Computed values

PBEsol gives orthorhombic HfO₃Sr (space group Imma) a volume of 13.5 Å³ per atom. PBE gives B2 CuZr (-3% biaxial strain in the (111) plane) a volume of 17.0 Å³ per atom. PBE predicts that orthorhombic CSe₆Sn₂ (space group C222) (at 4.5 GPa) has a volume of 31.0 Å³ per atom. PET-OMat-S (machine-learned potential) predicts that rock-salt SeZn has a volume of 19.5 Å³ per atom. In the lab, SeZn (F-43m) shows a volume of 22.76 Å³/atom (diffraction). PBEsol gives cubic ordered CdTe₀.₂₅Se₀.₇₅ (space group P4̄3m) a volume of 29.7 Å³ per atom. AM05 predicts that rhombohedral Bi₂MgO₆Ti (space group R3) has a volume of 12.6 Å³ per atom. SevenNet-l3i5 (machine-learned potential) gives Cr3Si-type Nb₃Os a volume of 17.4 Å³ per atom. Measurements on it find a volume of 16.93 Å³/atom (diffraction). Tersoff (force field) predicts that monoclinic Ge₂Si₅ (space group Cm) has a volume of 20.7 Å³ per atom.